Calculated properties

Formula & Symmetry & Case & measured & Method & Remark & Highest Γ-point phonon frequency [cm-1] \\
\hline
GaBP2 & P-4m2 & - & - & MACE-MPA-0 (machine-learned potential) & without LO-TO splitting & 493 \\
Pb2TiRuO6 & P4/mmm & - & - & MACE-MPA-0 (machine-learned potential) & without LO-TO splitting & 621 \\
L12 Pd$_3$Ti & #221 & - & - & r2SCAN & without LO-TO splitting & 214 \\
Sc2CrPd9 & P4/mmm & - & - & PET-OMat-S (machine-learned potential) & without LO-TO splitting & 203 \\
cubic BaO$_3$Zr & #221 & -1% biaxial strain parallel to (110) & unstrained BaO3Zr (cubic perovskite, Pm-3m): highest zone-centre phonon 516 cm⁻¹ (single crystal, infrared reflectivity with Kramers-Kronig analysis) & PBEsol & without LO-TO splitting & 534 \\
AuZr$_4$ & #12 & - & - & PET-OMAD-S (machine-learned potential) & without LO-TO splitting & 187 \\
CN$_4$NbV$_4$ & #160 & - & - & MACE-MPA-0 (machine-learned potential) & without LO-TO splitting & 539 \\
Hf4Si2CP & P-3m1 & - & - & SOGGA & without LO-TO splitting & 554 \\
Al$_8$Mo$_2$W & #12 & - & - & PET-MAD-S 1.6 (machine-learned potential) & without LO-TO splitting & 406 \\
Ag$_2$BaO$_3$SeSi & #35 & - & - & MACE-MPA-0+D3(BJ) (machine-learned potential) & doubtful: it relaxed to a cell whose proportions differ from the given one's by over 8%; without LO-TO splitting & 907 \\
ordered CdSe$_{0.5}$Te$_{0.5}$ & #115 & +2% [100] uniaxial strain & - & PBEsol & without LO-TO splitting & 169 \\
SrCo2O3 & Cmmm & - & - & PET-OMat-S (machine-learned potential) & without LO-TO splitting & 608 \\
Ba$_2$O$_4$V & #139 & - & - & PET-OMat-S (machine-learned potential) & without LO-TO splitting & 549 \\
Cd$_2$HgSe$_2$Te & #8 & - & - & Stillinger-Weber (force field) & without LO-TO splitting & 243 \\
CoNi$_5$Pt & #160 & - & - & EAM (force field) & without LO-TO splitting & 310 \\
cubic perovskite NaNbO$_3$ & - & at p = 4 GPa & - & r2SCAN & without LO-TO splitting & 566 \\
ScPbIO6 & P312 & - & - & MACE-MPA-0 (machine-learned potential) & without LO-TO splitting & 663 \\
ordered Mg$_{0.5}$Zn$_{0.5}$S$_{0.5}$Se$_{0.5}$ & #6 & +0.8% biaxial strain parallel to (001) & - & PBEsol & without LO-TO splitting & 349 \\
GeLiRhTi & #216 & - & - & PBEsol & without LO-TO splitting & 440 \\
Ta2Pt2GeSi & Pmc21 & - & - & MACE-MPA-0 (machine-learned potential) & without LO-TO splitting & 397 \\
Rb3CsAg2Bi2 & Pm & - & - & r2SCAN & without LO-TO splitting & 164 \\
AlBLi$_2$Se$_4$ & #82 & - & - & PBEsol & without LO-TO splitting & 569 \\
LaSi$_2$SrZn$_2$ & #164 & - & - & SevenNet-l3i5 (machine-learned potential) & without LO-TO splitting & 264 \\
Cs$_3$F$_6$In & #139 & - & - & SevenNet-l3i5+D3(BJ) (machine-learned potential) & without LO-TO splitting & 476 \\